Simulation summary

1. molybdenum(V) fluoride (MoF5) in C2/m: DFT (PBE) (remark: it relaxed far from the starting structure) lattice constant a 10.471 Å, lattice constant b 14.897 Å, lattice constant c 6.128 Å, cell angle β 86.90 degrees; vs experimental value: a = 9.65, b = 14.245, c = 5.31 Å (293 K, powder XRD, on the paper's own axes)
2. B2 ScRu: r²SCANh lattice constant a 3.187 Å; vs experimental value: a = 3.203 Å (experimental lattice constant quoted from earlier work)
3. α-ThSi2-type lanthanum disilicide: rev-vdW-DF2 lattice constant a 4.319 Å, lattice constant c 13.862 Å; vs experimental value: a = 4.272, c = 13.72 Å (ThSi2 type)
4. VCo3 in P63/mmc: DFT (PBEsol) lattice constant a 4.909 Å, lattice constant c 11.967 Å; vs experimental value: a = 5.032, c = 12.27 Å (diffraction)
5. gold monoselenide (AuSe) in C2/m: DFT (PBEsol) lattice constant a 7.832 Å, lattice constant b 3.734 Å, lattice constant c 6.451 Å, cell angle β 109.58 degrees; vs experimental value: a = 8.363 Å (powder X-ray diffraction, on the paper's own axes)
6. double perovskite Cs2NaFeCl6 in Fm-3m: revPBE+D3 lattice constant a 10.436 Å; vs experimental value: a = 10.278 Å (30 K, neutron powder diffraction)
7. diaspore (aluminium oxide hydroxide): DFT (LDA) lattice constant a 9.322 Å, lattice constant b 2.819 Å, lattice constant c 4.309 Å; vs experimental value: a = 9.425, b = 2.845, c = 4.401 Å (diffraction, on the paper's own axes)
8. LuAu2 in I4/mmm: r²SCANh lattice constant a 3.644 Å, lattice constant c 8.938 Å; vs experimental value: a = 3.623, c = 8.875 Å (MoSi2 type)
9. sillenite Bi12GeO20: DFT (PBEsol) lattice constant a 10.119 Å; vs experimental value: a = 10.146 Å (cubic, 298 K)
10. pyrite-type ruthenia: RPBE lattice constant a 4.909 Å; vs experimental value: a = 4.859 Å (time-of-flight neutron powder diffraction)
11. ZnTe in F-43m: SCAN lattice constant a 6.089 Å; vs experimental value: a = 6.102 Å (zincblende)
12. titanium tin carbide MAX phase in P6_3/mmc: vdW-DF-cx lattice constant a 3.147 Å, lattice constant c 13.634 Å; vs experimental value: a = 3.16, c = 13.67 Å (MAX phase)
13. Cu2MgSiS4 in Pmn21: B3LYP lattice constant a 7.647 Å, lattice constant b 6.583 Å, lattice constant c 6.285 Å; vs experimental value: a = 7.563, b = 6.448, c = 6.179 Å (single crystal, single-crystal X-ray diffraction, on the paper's own axes)
14. defect chalcopyrite mercury gallium sulfide: PBE+D3 lattice constant a 5.525 Å, lattice constant c 10.263 Å; vs experimental value: a = 5.49 Å
15. orthopyroxene manganese metagermanate: DFT (LDA) lattice constant a 5.372 Å, lattice constant b 19.020 Å, lattice constant c 9.080 Å; vs experimental value: a = 5.437, b = 19.245, c = 9.228 Å (diffraction, on the paper's own axes)
16. diamond cubic elemental silicon: r²SCAN+D3 lattice constant a 5.424 Å; vs experimental value: a = 5.435 Å